crystal; symmetry; case; experiment; functional; remark; highest Γ-point phonon frequency [cm⁻¹]
Au₃RhV₄; I4/mmm; -; -; HSE12; "doubtful: a missing or small moment may come from starting with too little spin, or none; without LO-TO splitting"; 264
NO₂; P-1; at p = 8 GPa; NO2 (Im-3) at ambient pressure: highest zone-centre phonon = 1724 cm⁻¹ (Raman); DFT (LDA); without LO-TO splitting; 1795
Ba2Ag2SeTeH2; P4mm; on the lattice of Ba2Ag2SeTeF2; -; DFT-PBEsol; without LO-TO splitting; 787
NiAl3; Pmmm; -; -; PET-OMAD-S (machine-learned potential); without LO-TO splitting; 411
zinc-blende GaN; -; at p = 4 GPa; GaN (F-43m) at ambient pressure: highest zone-centre phonon = 552 cm⁻¹; DFT-PBEsol; without LO-TO splitting; 550
SnLi₂Na₂O₄; C2/m; -; -; MACE-MPA-0 (machine-learned potential); without LO-TO splitting; 554
ZrMoN2; Pmmn; -; -; PET-MAD-S 1.6 (machine-learned potential); without LO-TO splitting; 538
BaB₂ZrS₃O₃; P1; -; -; MACE-MPA-0 (machine-learned potential); without LO-TO splitting; 1191
CdAlBiTe; R3m; -; -; PET-OMAD-S (machine-learned potential); without LO-TO splitting; 288
In₃GaP₃Bi; Cm; -; -; MACE-MPA-0 (machine-learned potential); without LO-TO splitting; 309
D019 SnNi₃; -; uniaxial strain ∥ [1-100]: +1.2%; -; DFT-r2SCAN; without LO-TO splitting; 271
MnPtNi4; Cmmm; -1.5% uniaxial strain along [100]; -; DFT-PBEsol; without LO-TO splitting; 269